In the lab, unstrained NbS2 (P63/mmc) shows a band gap of 0 eV (a metal, no gap). At the HISS level, niobium disulphide (NbS$_2$) [#166] (-3% uniaxial strain along [11-20]) shows a calculated bandgap energy of 0.0 eV. At the r2SCAN-L level, ordered MnSn$_{0.5}$Ge$_{0.5}$ [#107] (+3% biaxial strain in the (001) plane) shows an electronic density of states near the Fermi level (within about 0.2 eV) of 0.907 states/eV per atom, an average Fermi velocity of 1.258 10⁵ m/s, a strain energy per atom of 17.48 meV atom⁻¹ and an average in-plane stress (tensile positive) of 6.361 GPa. According to WC, CoRh3Bi4P4 [P1] (remark: doubtful: the average over energy may be far from the value at the Fermi level itself, and can even change the other way) has an electronic density of states near the Fermi level (within about 0.4 eV) of 0.280 states/eV per atom. According to r²SCAN, LiGe2 [R-3m] (+3% uniaxial strain along [0001], other dimensions held) has a ⟨d$_{NN}$⟩ of 2.578 angstrom.